formula & symmetry & case & theory & remark & CBM effective mass [m₀] & lab value \\
\hline
ScTiTaO6 & P42nm & on the lattice of AlTiTaO6 & PBEsol+U & - & 1.68 & - \\
ordered Ga$_{0.5}$In$_{1.5}$O$_{3}$ & Pm & - & mBJ & - & 0.30 & - \\
ordered LiTa$_{0.5}$Nb$_{0.5}$O$_{3}$ & Fm$\bar{3}$m & - & r²SCAN & doubtful & 0.43 & - \\
B$_{4}$SbP$_{3}$ & P$\bar{4}$3m & - & PBE+D3(BJ) & - & 0.29 & - \\
cubic perovskite lead zirconate & - & - & AM05 & - & 0.27 & - \\
ordered Y$_{2}$Hf$_{0.5}$Zr$_{0.5}$O$_{5}$ & Amm2 & +2.25% (100) biaxial strain & r²SCAN & - & 0.53 & - \\
GeTe & - & sheet & GGA-PBEsol & doubtful & 0.10 & - \\
GaAl$_{2}$As$_{3}$ & Imm2 & under 3 GPa pressure & GLLB-SC & doubtful & 0.33 & - \\
Rb$_{2}$PdC$_{2}$ & P$\bar{3}$m1 & cell parameters taken from K$_{2}$PdC$_{2}$ & GGA-PBEsol & - & 0.43 & - \\
ordered Mg$_{0.8}$Zn$_{0.2}$O & I4/m & +2% (001) biaxial strain & revTPSS & - & 0.30 & - \\
Li2H2SeO5 & P21 & -2.4% uniaxial strain along [001] & GGA-PBEsol & - & 0.76 & - \\
δ-rubidium lead iodide & - & - & GGA-PBE & - & 0.49 & - \\
TaVO$_{5}$ & Pm & - & LDA & doubtful & 0.61 & - \\
K$_{3}$Sb$_{2}$Cl$_{9}$ & P321 & +3% (0001) biaxial strain & optB88-vdW & - & 0.95 & - \\
SiGe & R3m & +0.5% biaxial strain in the (11-20) plane & GGA-PBEsol & doubtful & 0.27 & - \\
CaPbSn2O6 & Amm2 & - & LAK & - & 0.29 & - \\
MgCd4ZnTe6 & Cm & - & GGA-PBE & - & 0.08 & - \\
ordered W$_{0.75}$Mo$_{0.25}$O$_{3}$ & I4mm & +2.4% equibiaxial strain in (001), other strain components zero & GGA-PBEsol & doubtful: the gap is so narrow that the bands may be inverted & 0.23 & - \\
BaGeO$_{2}$ & - & ultrathin sheet & r²SCAN & - & 1.16 & - \\
Ge$_{2}$Sb$_{2}$SeTe$_{4}$ & Cm & - & GGA-PBE & doubtful: the gap is so narrow that the bands may be inverted & 0.09 & - \\
cuprous oxide & Pn$\bar{3}$m & - & LDA & - & 0.95 & electron mass = 0.99 m_e (cuprite) \\
SrBaZr2O6 & P4/mmm & - & r²SCAN & - & 0.51 & - \\
Si$_{3}$N$_{2}$O$_{3}$ & Cmc2$_{1}$ & - & SCAN & - & 0.58 & - \\
Si$_{2}$GeN$_{4}$ & P2$_{1}$/m & uniaxial [010] strain of +2%, laterally clamped & PBE+D3(BJ) & - & 0.42 & - \\